Calculated properties

| formula | space group | system | theory | remark | result | experiment |
|---|---|---|---|---|---|---|
| (110) Ru₃Nb₅ surface | P4/mmm | 6.7 Å thick | HSE06 | - | work function 4.38 eV | - |
| La3Pt2NiIn3 | P-62m | (10-10) surface, 13.1 Å film | r2SCAN | - | surface energy γ 1.17 J/m² | - |
| Mg8Rh2Au | C2/m | (001) surface, 6.2 Å film | BEEF-vdW | - | computed band-gap energy 0.00 eV | - |
| ThBa₂S₆ | P4₂/nmc | - | HSE06 | - | a 5.508 Å; lattice parameter c 16.14 Å; crystal density 4.742 g/cm^3; average nearest-neighbour interatomic distance 2.582 Å; minimum nearest-neighbour distance 2.080 Å | a = 5.481, c = 15.986 Å (100 K, diffraction) |
| (110) CoSc₂Mg surface | P4/mmm | 8.8 Å thick | HISS | - | computed band-gap energy 0.00 eV | - |
| Au₂Cs₃I | C2/c | - | HSE06 | - | volume per atom 54.9 Å³ per atom | - |
| wolframite-type VFeO₄ | - | - | PBEsol | not the ground state | B_0 179 GPa | bulk modulus = 174 GPa (high-pressure powder XRD) |
| Bi₂BaF₁₂ | P1̄ | neutral vacant F site (Vac_{F}) (site 5 of 6), 30-atom host supercell, chemical potentials taken from the elemental phases | HSE06+D3(BJ) | doubtful: it includes the strain energy of another functional's geometry | formation energy E_f 2.19 eV | - |
| (100) Ir₂Ti₂Mg surface | P4/mbm | 11.1 Å thick | PBEsol | - | surface energy γ 2.31 J/m² | - |
| MgIr4Zn2Ga | P4/mmm | neutral Zn vacancy (site 1 of 2), 32-atom cell, from the pure elements | HSE06 | doubtful: it includes the strain energy of another functional's geometry | formation energy E_f 3.29 eV | - |
| Ga₃FeSr₂ | P6₃/mmc | Fe-site Mn (Mn_{Fe}), 1 of 6 replaced | PBEsol | not the ground state | substitutional energy -0.11 eV | - |
| BiY₂O₂ | I4/mmm | Bi-site In (In_{Bi}), 1 of 5 replaced | MACE-MPA-0 (machine-learned potential) | - | substitutional energy 0.76 eV | - |
| B33 PtHf | - | neutral antisite Pt on the Hf sublattice (Pt_{Hf}), Hf-rich environment, 24 atoms per supercell | MACE-MPA-0 (machine-learned potential) | - | formation energy E_f 3.72 eV | - |
| ordered WS₁.₅Te₀.₅ | C2/m | two-dimensional (2D) nanosheet, N = 2 layers | LDA | doubtful | electron band mass 0.47 mₑ | - |
| SnGe2Si5 | Pmm2 | neutral Si vacancy (next to 2 Ge and 2 Si), 32-atom cell, from the pure elements | PET-OMat-S (machine-learned potential) | - | formation energy E_f 2.90 eV | - |
| RaSrCdSb2 | Cmc21 | Te substituting for Sb (8-fold site), 1 in 12 | r2SCAN | - | a 4.945 Å; cell length b 19.10 Å; lattice parameter c 7.839 Å; average of the 8 shortest interatomic distances from the doping site 3.470 Å; per-atom volume change ΔV/V_0 0.302 % | - |
| ordered BaIrSn₀.₅Si₀.₅ | P4mm | neutral vacant Ba site (Vac_{Ba}) (next to 4 Ir and 4 Sn), 24-atom host supercell, chemical potentials taken from the elemental phases | r2SCAN | doubtful: it includes the strain energy of another functional's geometry | formation energy E_f 1.06 eV | - |
| (100) IrZrP surface | Pnma | 13.0 Å thick | PBEsol | - | density of electronic states g(E) within roughly 0.2 eV on either side of the Fermi level 0.388 states/eV per atom | - |
| (112̄0) SmKS₂ surface | R3̄m | 4.1 Å thick | PBEsol+SOC | - | surface energy γ 0.60 J/m² | - |
| Ni₄La₂GeP₃ | P4̄m2 | Ge-site Sb (Sb_{Ge}), 1 of 4 replaced | LDA | doubtful: it includes the strain energy of another functional's geometry | substitutional energy 0.95 eV | - |
| PtNi₃Pd₈Co₄ | R3m | - | SOGGA11 | - | density of electronic states g(E) within roughly 0.4 eV on either side of the Fermi level 1.264 states/eV per atom; spin polarisation near the Fermi level -46.04 %; largest on-site spin moment 1.898 μB | - |
| Au₇Ca | Fm3̄m | neutral vacant Ca site (Vac_{Ca}), 32 atoms per supercell | PBEsol+SOC | - | density of electronic states g(E) within roughly 0.4 eV on either side of the Fermi level 0.367 states/eV per atom | - |
| Rh₃TiHf₂ | P4/mmm | - | PBEsol | - | computed band-gap energy 0.00 eV | - |
| RuTaGe | P6̄m2 | - | PET-OMAD-S (machine-learned potential) | - | Voigt–Reuss–Hill shear modulus 75.36 GPa; Hill Young's modulus E_H 202.9 GPa; C11 360.6 GPa; C12 214.0 GPa; C13 120.2 GPa; C33 361.8 GPa | - |
| Pt2Pd8Bi | C2/m | (100) surface, 13.8 Å film | LDA | - | density of electronic states g(E) within roughly 0.2 eV on either side of the Fermi level 1.289 states/eV per atom | - |
| Ta2Ti2Mo5 | Fmm2 | - | r2SCAN | - | enthalpy of formation -0.11 eV/atom | - |
| NiZrMg₁₄ | P6̄m2 | neutral vacant Mg site (Vac_{Mg}) (next to 12 Mg), 32 atoms per supercell | optPBE-vdW | - | density of electronic states g(E) within roughly 0.4 eV on either side of the Fermi level 0.549 states/eV per atom | - |
| NbMo₂TiTe₇Se | Pm | - | optB88-vdW | - | density of electronic states g(E) within roughly 0.4 eV on either side of the Fermi level 0.668 states/eV per atom | - |
| Ir₂YO₆ | - | slab model of the (112̄0) surface, roughly 10 angstroms thick, using the ordered phase's crystallographic axes | PBEsol | not the ground state | computed band-gap energy 0.00 eV | - |
| (100) Sc₅SiSe₄ surface | I4/m | 17.1 Å thick | optB88-vdW | - | computed band-gap energy 0.00 eV | - |
| RuB | P-6m2 | - | AM05 | - | density of electronic states g(E) within roughly 0.4 eV on either side of the Fermi level 0.308 states/eV per atom | - |
| GeSb₂Te₄ | Pbam | two-dimensional (2D) nanosheet, N = 2 layers | HSE06 | - | computed direct gap E_g,dir 1.211 eV | - |